DFT results

With DFT-PBE, we obtain for CdMgSSe (space group R3m) a volume of 21 Å³/atom. Calculations on YGe2NbO8 (space group I-4) with SevenNet-l3i5 (machine-learned potential) yield a volume of 11 Å³/atom. With PET-OMat-S+D3(BJ) (machine-learned potential), we obtain for InSbNi2O6 (space group R3) (-3% equibiaxial strain in (0001)) a volume of 11 Å³/atom. In experiments on Al3Ta (I4/mmm), the volume is 15.75 Å³/atom (293 K, diffraction). With EAM (force field), we obtain for D022 Al3Ta a volume of 17 Å³/atom. As measured, unstrained TlI (Pm-3m) has a volume of 36.99 Å³/atom (diffraction). With WC, we obtain for rock-salt TlI (+1% equibiaxial strain in (001)) a volume of 41 Å³/atom. Measurements on TiMgO3 (R-3) at ambient pressure find a volume of 10.26 Å³/atom (diffraction). With PET-OMAD-S (machine-learned potential), we obtain for TiMgO3 (space group Pm-3m) (pressurized to 8 GPa) a volume of 11 Å³/atom. With r2SCAN+rVV10, we obtain for PbMgSSe (space group R3m) (at 4 GPa) a volume of 25 Å³/atom. With DFT-PBEsol, we obtain for PtMg2Li (space group Fm-3m) (+1% equibiaxial strain in (001)) a volume of 16 Å³/atom. With PBE+D3(BJ), we obtain for BiCuBr2I2 (space group P2/m) (pressurized to 4.5 GPa) a volume of 28 Å³/atom. Experiment gives unstrained KMgF3 (Pm-3m) a volume of 12.67 Å³/atom (diffraction). With DFT-PBE, we obtain for cubic perovskite KMgF3 (space group Pm-3m) (-1% biaxial strain in the (110) plane) a volume of 13 Å³/atom. With DFT-PBEsol, we obtain for InAlSc2N4 (space group Imma) a volume of 11 Å³/atom. As measured, CrAgS2 (R3m) has a volume of 18.11 Å³/atom (diffraction). Calculations on CrAgS2 (space group P-3m1) with DFT-PBEsol yield a volume of 16 Å³/atom.